We ran HISS on the (11-20) surface of LaNiGe [P63/mmc] (8.2 Å film) and found that its computed band gap is 0.00 eV.
We ran HSE06+D3(BJ) on NbHf2Te6 [C2/m] and found that its computed band gap is 0.00 eV.
We ran HSEsol on AlZn3Ca2 [P63/mmc] and found that its computed band gap is 0.00 eV.
We ran optB86b-vdW on the (10-11) surface of Pt2Sn5 [R-3m] (11.7 Å film) and found that its computed band gap is 0.00 eV.
We ran PBEsol on Pt2Ta (001) [I4/mmm] (16.8 Å thin film) and found that its computed band gap is 0.00 eV.
When ordered BaIn0.75Ga0.25Bi [P3m1] is calculated with HSE06, the computed band gap is 0.56 eV.
When a (100) slab of ZnRhSr (thickness ≈ 9 Å, indices referred to the ordered cell, Co substituted for the outermost Rh) is calculated with rMS-RPBEl, the computed band gap is 0.00 eV.
We ran HSEsol on Co2Rh3Ir3Zr8 [Cm] and found that its computed band gap is 0.00 eV.
When Au2AgInSb [P3m1] is calculated with LDA, the computed band gap is 0.00 eV.
We ran TASK on Al5P2AsSb2 [Imm2] and found that its computed band gap is 1.54 eV.
When ZrSnTe10 [Amm2] is calculated with BEEF-vdW, the computed band gap is 0.00 eV.
We ran HSE12 on an atomically thin sheet of ZrSe2 [P63mc] (3-layer-thick film) and found that its computed band gap is 1.35 eV. Experiment gives ZrSe2 (P-3m1) a band gap of 1.1 eV (film, doped, 1 layer, 300 K, ARPES).
We ran HSE06 on RhZrMg2 (110) [P4mm] (6.9 Å thin film) and found that its computed band gap is 0.00 eV.
We ran HSE06 on Zn6AgAu8 [R-3] and found that its computed band gap is 0.00 eV.
When Cu8Pd (100) [I4/mmm] (15.3 Å thin film) is calculated with HISS, the computed band gap is 0.00 eV.
We ran HISS on ZnCoRhTi (110) [F-43m] (8.3 Å thin film) and found that its computed band gap is 0.00 eV.